| Crystal | Space group | Case | Functional | Remark | Calculated energy gap [eV] | experiment |
|---|---|---|---|---|---|---|
| Ga2BN3 | Imm2, No. 44 | at 2.5 GPa | HSE06 | - | 4.18 | - |
| rhombohedral BiFeO3 | R3c, No. 161 | shear strain of +3.6% between the [0001] and [11-20] directions | PBEsol | - | 0.84 | - |
| C10H14FeN4O12 | P-1, No. 2 | at 4 GPa | HSE06 | - | 1.57 | - |
| Mg4Mn3S6Se | R3m, No. 160 | at the lattice parameters of Mg4Hg3S6Se | PBEsol | doubtful: two programs disagree under PBEsol | 0.52 | - |
| As2SSe2 | R-3m, No. 166 | at 2 GPa | HSE06+D3(BJ) | - | 0.51 | As2SSe2 (amorphous) at ambient pressure: optical gap 1.62 eV (298 K, glass; edge at 15% transmission, 0.178 cm thick (absorption about 8 cm-1), optical transmission) |
| GdRu2Si2 | I4/mmm, No. 139 | - | HSE06 | - | 0.00 | - |
| Rb2GeBr2I2 | I4/mmm | -2% biaxial strain in the (001) plane | LAK | - | 1.42 | - |
| Nb3CrAl2Si2 | P3m1, No. 156 | - | HSE06 | - | 0.00 | - |
| In3Al3P2As4 | P3m1, No. 156 | (0001)-plane biaxial strain: -1.5% | PBEsol | - | 0.51 | - |
| PdS2 | Pnnm | - | HSE06 | - | 0.00 | PdS2 (Pbca): band gap 0.7 eV |
| VAu4 | C2/m, No. 12 | (001) biaxial strain, ε∥ = -2.4%, ε⊥ = 0 | HSE06 | - | 0.00 | - |
| C4H6N6O3 | C2/c, No. 15 | at 3 GPa | rVV10 | - | 2.03 | - |
| PtAlIn | P4/nmm, No. 129 | +0.75% uniaxial deformation along [100] | HSE06 | - | 0.00 | - |
| CaZnPH | P63mc, No. 186 | - | PBEsol | - | 0.74 | - |
| NiVO4 | Imma, No. 74 | (001)-plane biaxial strain: -2.4% | HSE06 | - | 1.94 | - |
| CCl3F3Sn | C2/m, No. 12 | - | B3PW91 | - | 5.55 | - |
| B7N5P2 | I-4m2, No. 119 | - | vdW-DF2 | - | 1.40 | - |
| V2MoS8 | Cmm2, No. 35 | at 1.5 GPa | PBEsol+DMFT | - | 0.00 | - |
| Ru2Co3Si10 | R-3m, No. 166 | at 10 GPa | LAK | - | 0.00 | - |
| CaPbTl2Se2Br2 | R3m, No. 160 | - | HSE06 | - | 1.68 | - |
| CdHgZn4S6 | P3m1, No. 156 | - | r²SCAN | - | 1.17 | - |
| TaMoCo3Al3 | Pmm2, No. 25 | - | PBEsol | - | 0.00 | - |
| SrLu2HfO6 | R-3, No. 148 | at the lattice parameters of SrLa2HfO6 | LAK | - | 3.55 | - |
| NiBi2O6 | P42/mnm, No. 136 | NSP calculation | HSE06 | - | 0.00 | - |
| CeIrAl4Ga2 | P4/mmm, No. 123 | shear strain of +6.75% between the [110] and [001] directions | rev-vdW-DF2 | - | 0.00 | - |
| GaS | Pnnm, No. 58 | - | HSE06 | - | 3.04 | GaS (beta, hexagonal layered, P63/mmc): band gap 2.62 eV (single crystal, 10 K, optical transmission) |
| CaY2Au2AgIn3 | Cm, No. 8 | - | HISS | - | 0.00 | - |
| ScWN3 | Pmc21, No. 26 | - | HSE06 | - | 2.24 | - |
| K4TlInCl6 | C2/m, No. 12 | - | CAM-B3LYP | - | 7.01 | - |
| C2H4Sb4 | Cc | at 3 GPa | revM06 | - | 1.65 | - |
| Cd2LaRh | Cmcm, No. 63 | +2% uniaxial deformation along [010] | TM | - | 0.00 | - |
| V4PbC2As | P-6m2 | - | PBEsol | - | 0.00 | - |